First-principles data

r2SCAN predicts that Ge2 Si3 Sn1 (#119) (pressure: 1 GPa) has a unit-cell parameter a of 4.000 Å, a length of lattice vector c of 17.09 Å, a ρ_calc of 4.228 g/cm^3, a mean NN distance of 2.426 Å, a shortest center-to-vertex distance in the Ge coordination polyhedron of 2.408 Å and a longest Ge–neighbour distance in the first coordination sphere of 2.579 Å.
r2SCAN gives Al1 As1 Ga3 Sb3 (#25) ((100) plane strained biaxially by +2.4%) a unit-cell parameter a of 4.214 Å, a lattice parameter b of 8.737 Å, a length of lattice vector c of 6.151 Å, a ρ_calc of 4.960 g/cm^3, a mean NN distance of 2.593 Å and a shortest center-to-vertex distance in the Ga coordination polyhedron of 2.534 Å.
r2SCAN gives Cd2 S3 Te2 Zn3 (#160) a unit-cell parameter a of 4.132 Å, a length of lattice vector c of 51.41 Å, a ρ_calc of 5.062 g/cm^3 and a mean NN distance of 2.451 Å.
r2SCAN predicts that CuInCl4 (I-4) (remark: doubtful: two programs disagree under PBEsol) has a unit-cell parameter a of 5.466 Å.
r2SCAN gives Cd1 Mg1 S2 (#8) a unit-cell parameter a of 13.53 Å, a lattice parameter b of 4.084 Å, a length of lattice vector c of 7.051 Å, a ρ_calc of 3.478 g/cm^3, a mean NN distance of 2.472 Å and an angle β between the conventional lattice vectors a and c of 100.1 degrees.
r2SCAN predicts that Al6 Ga2 Ru1 (#189) has a unit-cell parameter a of 7.096 Å, a length of lattice vector c of 3.262 Å, a ρ_calc of 4.697 g/cm^3 and a mean NN distance of 2.576 Å.
rVV10 gives S1 Se3 Sn1 Ti1 (#8) a unit-cell parameter a of 6.473 Å, a lattice parameter b of 3.735 Å, a length of lattice vector c of 12.05 Å, a ρ_calc of 4.965 g/cm^3, a mean NN distance of 2.605 Å and a mean Ti–neighbor distance (6 nearest neighbors) of 2.571 Å.
HSE06 predicts that Hg1 K2 Se4 Sn1 (#121) has a unit-cell parameter a of 8.190 Å, a length of lattice vector c of 7.060 Å, a ρ_calc of 5.003 g/cm^3, a mean NN distance of 2.795 Å, a shortest center-to-vertex distance in the Hg coordination polyhedron of 2.725 Å and a longest Hg–neighbour distance in the first coordination sphere of 2.725 Å. When Hg1 K2 Se4 Sn1 (I-42m) is measured, a = 8.068, c = 6.95 Å (diffraction). When Hg1 K2 Se4 Sn1 (tetragonal) is measured, the density is 5.237 g/cm³ (calculated from X-ray cell).